Simulation summary

According to HSE06+D3, SiSSe (#12) (-4.5% (001) biaxial strain) (remark: without LO-TO splitting) has a maximum zone-center phonon frequency (no LO-TO splitting) of 611 1/cm. At the SevenNet-l3i5 (machine-learned potential) level, ZnNaCs₂F₆ (#225) (P = 8 GPa) (remark: without LO-TO splitting) shows a maximum zone-center phonon frequency (no LO-TO splitting) of 431 1/cm. According to PBEsol, wolframite-type indium orthoniobate has a minimum optical phonon frequency ω_min at the Γ point (imaginary modes negative) of 115.1 1/cm, an isotropic average of the lattice thermal conductivity tensor at 300 K of 8.803 W/m-K and a mean κ_lat of the monoisotopic crystal at T = 300 K of 8.809 W/m-K. At the r2SCAN level, NiIrZrZn (#216) shows a minimum optical phonon frequency ω_min at the Γ point (imaginary modes negative) of 135.0 1/cm. According to PBEsol, SnSr₂Si₂ (#10) has a volume per atom of 26.0 A^3/atom. According to PBEsol, AuZr₂ (#140) has an electronic density of states near the Fermi level (within about 0.2 eV) of 1.206 states/eV per atom, an orientationally averaged unscreened plasma frequency of 3.716 eV, an in-plane Drude plasma frequency of 3.462 eV, an intraband plasma energy for polarisation parallel to the c axis of 4.180 eV, a mean ρ_0 × λ over crystal directions of 10.74 10⁻¹⁶ Ω m² and a ρλ perpendicular to the c-axis of 13.02 10⁻¹⁶ Ω m². At the r2SCAN level, Ca2CoZnO2Se2 (P3m1) (remark: not the ground state) shows a formation energy from the elements of -1.89 eV atom⁻¹. According to HSE06, AgAu (#51) has a calculated bandgap energy of 0.00 eV. At the LDA level, MgAu6In (P-6m2) shows a formation energy from the elements of -0.28 eV atom⁻¹. When BeS (cubic, F-43m) is measured, the density is 2.36 g/cm³ (298 K). According to r2SCAN, beryllium sulphide (#136) has a unit-cell edge length a of 5.912 Å, a c-axis length of 3.463 Å, a ρ of 2.254 g cm⁻³, an average nearest-neighbor distance ⟨d_NN⟩ of 2.088 Å, a shortest S–neighbor distance in the first coordination shell of 2.088 Å and a longest S–neighbour distance in the first coordination sphere of 2.135 Å. As measured, unstrained BP (zinc blende, F-43m) has a highest zone-centre phonon of 794 cm⁻¹ (300 K, Raman scattering). According to GFN1-xTB (tight binding), boron monophosphide (#187) (-2% axial strain in the [11̄00] direction) (remark: without LO-TO splitting) has a maximum zone-center phonon frequency (no LO-TO splitting) of 958 1/cm. According to BLYP, TaAg₃SSe₃ (#160) (-2.25% (0001) biaxial strain, out-of-plane dimension fixed) has a calculated direct band gap of 2.130 eV. Experimentally, unstrained RuSi (P213) has a band gap of 0.26 eV (electrical transport). According to TASK, FeSi-type ruthenium monosilicide (#198) (-1.5% axial strain in the [001] direction) has a calculated direct band gap of 0.411 eV. At the LDA level, Ga3AlN2As2 (Fmm2) shows an electronic density of states near the Fermi level (within about 0.2 eV) of 0.165 states/eV per atom. According to HSE06+D3(BJ), TePBr (#156) has a formation energy from the elements of -0.13 eV atom⁻¹. At the MACE-MPA-0 (machine-learned potential) level, InPt₂Zn (#25) (+0.5% (010) biaxial strain) (remark: without LO-TO splitting) shows a maximum zone-center phonon frequency (no LO-TO splitting) of 178 1/cm.